DFT results

formula & symmetry & case & theory & remark & result & experiment \\
\hline
cation-first AlGaAs$_2$-on-GaAs heterojunction at a strain of +0% & - & - & PBEsol & - & size of the barrier's strain 0.132 % & - \\
LaYAl2O6 & P21/c & - & r²SCAN & - & volume 10.6 Å³/atom & - \\
beryllium-doped BAs with a dopant concentration of 10^18.1 cm⁻³, grown at 900 °C and anion share 1 & - & - & VASP (PBEsol with hybrid band edges) & - & log10 of the holes per cm³ 17.94; acceptor level 0.0474 eV; supersaturation -0.530 eV & - \\
MgAs2O6 & C2/c & - & r²SCAN & - & formation energy -1.74 eV/atom & - \\
Pd$_2$Ga & No. 62 & - & r²SCAN & - & volume 14.6 Å³/atom & volume 14.54 Å³/atom (diffraction) \\
LiY$_2$Rh$_3$ & No. 166 & (01$\bar{1}$2) surface & r²SCAN & - & surface energy 1.42 J/m2 & - \\
CuGaS$_2$ doped to 10^18.5 cm⁻³ with lithium, grown at 675 °C in 10^−1.5 bar of hydrogen with anion and copper shares of 1 and 1 respectively, and subsequently annealed at 375 °C & - & - & VASP (PBEsol) & hydrogen from H2 or its compound with the anion, whichever gives it the lower chemical potential & supersaturation -0.637 eV & - \\
ThP2 & P21/m & (010) surface & r2SCAN+rVV10 & - & surface energy 1.08 J/m2 & - \\
threefold vacancy beside Al in HfO2 at Δμ(O) = −2 eV & - & - & VASP (PBEsol, Makov-Payne) & - & correlation energy U 0.276 eV; binding energy 1.27 eV & - \\
La2PI2 & P-3m1 & - & vdW-DF-cx & - & density 5.43 g/cm³; energy above competing phases -46 meV/atom; states at Fermi level 0.37 per eV per atom & - \\
MoS$_2$–WS$_2$ alloy (5% WS$_2$) doped with Ta to 10^20.6 cm⁻³, grown at 800 °C, anion share 1 and a hydrogen partial pressure of 10^−4 bar, with a post-growth anneal at 675 °C & - & - & our DFT code (r2SCAN) & hydrogen from H2 or its compound with the anion, whichever gives it the lower chemical potential; an upper limit & log10 of the compensating charge per cm³ 12 & - \\
Ag$_2$RhO$_2$ & No. 164 & face: (0 0 1) & PET-OMat, on slabs that it relaxed and DFT didn't & - & mean surface energy of the equilibrium shape, from slabs that a learned potential alone relaxed 0.75 J/m²; share of the equilibrium shape on its main form of face, from slabs that a learned potential alone relaxed 51 %; flatness of the equilibrium shape, from slabs that a learned potential alone relaxed 1.42; elongation of the equilibrium shape, from slabs that a learned potential alone relaxed 1; sphericity of the equilibrium shape, from slabs that a learned potential alone relaxed 0.88; share of the equilibrium shape on {001}, from slabs that a learned potential alone relaxed 35 % & - \\